Hf$_{2}$NbC$_{3}$ (No. 164); MACE-MPA-0 (machine-learned potential); incompressibility 295 GPa
Ba2Se5S (C2); DFT-r2SCAN; average electron effective mass 0.69 m₀
SrZrN$_{2}$ (No. 166), (0001) plane strained biaxially by +3.6%; r2SCAN0; calculated direct band gap 2.626 eV
Ga4AsPSb2 (I-4), +1.5% uniaxial strain along [100]; DFT-PBEsol; strain-induced change in total energy 1.251 meV/atom; σ$_{uniaxial}$ (tensile > 0) 1.098 GPa
Ca2Ta2O7 (Fd-3m), -1.5% uniaxial strain along [111]; B3LYP+SOC; V/N 13 Å³ per atom; vs expt.: unstrained Ca2Ta2O7 (Fd-3m): volume 12.67 Å³/atom (diffraction)
CuAuAgIn (P42/mmc); DFT-PBEsol; enthalpy of formation -0.1 eV/atom
Hf$_{2}$Co (No. 140); DFT-PBEsol; V/N 17 Å³ per atom
Na2CuRhCl6 (R3); PET-OMat-S+D3(BJ) (machine-learned potential) (remark: doubtful: it relaxed to a cell whose proportions differ from the given one's by over 8%); enthalpy of formation -1.3 eV/atom
ordered In$_{0.25}$Al$_{0.75}$Sb (No. 156), (11$\bar{2}$0) plane strained biaxially by +1%; PBE0; calculated band-gap energy 1.8 eV
MgZn$_{2}$Se$_{3}$ (No. 164); DFT-PBEsol; enthalpy of formation -0.7 eV/atom
CdI2-type HfS$_{2}$, uniaxial strain ∥ [1$\bar{1}$00]: +3%; r2SCAN+D3(BJ); a-axis lattice constant 3.697 Å; unit cell dimension c 5.830 Å; calculated density 5.941 g/cm³; average distance from each atom to its closest neighbor 2.535 Å; shortest bond length from S to its first coordination sphere 2.535 Å; longest S–neighbour distance in the first coordination sphere 2.563 Å; vs expt.: unstrained HfS2 (P-3m1): density 6.03 g/cm³; unstrained HfS2 (hexagonal, P-3m1): a = 3.64 Å
cubic inverse perovskite Ca$_{3}$GeO, at 2 gigapascals; DFT-HSE06; calculated direct band gap 0.486 eV; vs expt.: Ca3GeO (Imma) at ambient pressure: band gap 0.8 eV (powder, diffuse reflectance)
ordered K$_{1.5}$Na$_{0.5}$HOCl (No. 6); r2SCAN+D3(BJ) (remark: doubtful: it includes the strain energy of another functional's geometry); enthalpy of mixing ΔH$_{mix}$ from the P21/m end members K$_{2}$HOCl and Na$_{2}$HOCl 14.02 meV/atom
VPd (No. 129), lattice fixed to that of TaPd; SCAN; mean density of states in a window of roughly ±0.2 eV centred on E$_{F}$ 1.100 states/eV per atom
pyrite-type GeO$_{2}$; DFT-r2SCAN; frequency of the lowest Γ-point optical mode (negative values denote imaginary frequencies) 192.6 1/cm
Mg$_{4}$PdAu$_{3}$Al$_{2}$ (No. 5); DFT-PBEsol (remark: doubtful); enthalpy of mixing ΔH$_{mix}$ from the Immm end members Mg$_{2}$Pd$_{2}$Al and Mg$_{2}$Au$_{2}$Al -10.23 meV/atom
Sn6SiO8 (F-43m), +2.25% shear strain between [110] and [001]; DFT-r2SCAN; calculated direct band gap 2.241 eV
Ag$_{2}$AuSbTe$_{4}$ (No. 121); DFT-r2SCAN; calculated band-gap energy 0.0 eV
MgCdHgSe$_{3}$ (No. 156); PBEsol+D3 (remark: doubtful: it includes the strain energy of another functional's geometry); enthalpy of formation -0.7 eV/atom
HfW$_{2}$N (No. 65); BLYP; V/N 15 Å³ per atom
ordered Mg$_{0.6}$Zn$_{0.4}$O (No. 12), under biaxial strain of +1.5% in the (010) plane, other dimensions fixed; r2SCAN+D3(BJ); calculated band-gap energy 3.2 eV
Si$_{6}$GeCSn$_{4}$ (No. 5), (001) plane strained biaxially by -1.2%; DFT-r2SCAN; longest Sn–neighbour distance in the first coordination sphere 2.612 Å; strain perpendicular to the (001) plane 0.991 %
InBPSb (No. 160); DFT (LDA); harmonic mean of the directional hole effective masses 0.136 m₀
CaHg (Cmcm); DFT-HSE06; frequency of the lowest Γ-point optical mode (negative values denote imaginary frequencies) 47.47 1/cm
Li2TaNbO6 (Amm2), -0.5% biaxial strain in the (001) plane; DFT-PBEsol (remark: without LO-TO splitting); top zone-centre optical mode 875 1/cm
L10 NiFe (No. 123), +3% [100] uniaxial strain, lateral dimensions fixed; DFT-r2SCAN; net magnetic moment μ 1.8 μB/atom; vs expt.: unstrained Fe0.5Ni0.5 (alloy, Fm-3m): saturation moment per atom 1.65 μB (magnetisation)
B3 BeTe, (111) plane strained biaxially by +0.5%; GFN1-xTB (tight binding); V/N 22 Å³ per atom
NaLuBi$_{2}$O$_{6}$ (No. 146); DFT-PBEsol (remark: without LO-TO splitting); top zone-centre optical mode 527 1/cm
ZrSe$_{2}$ (No. 166), (0001) plane strained biaxially by -1.5%; HSE06+D3; calculated band-gap energy 0.7 eV; vs expt.: unstrained ZrSe2 (1T, P-3m1): band gap 1.1 eV
SrBi2Sc2O7 (R32); MS-PBEl; enthalpy of formation -2.3 eV/atom
InGa$_{3}$N$_{3}$As (No. 8), under biaxial strain of +3% in the (010) plane, other dimensions fixed; DFT-r2SCAN (remark: without LO-TO splitting); top zone-centre optical mode 559 1/cm
Ru2IrSi3 (P4/mmm); DFT-r2SCAN (remark: without LO-TO splitting); top zone-centre optical mode 431 1/cm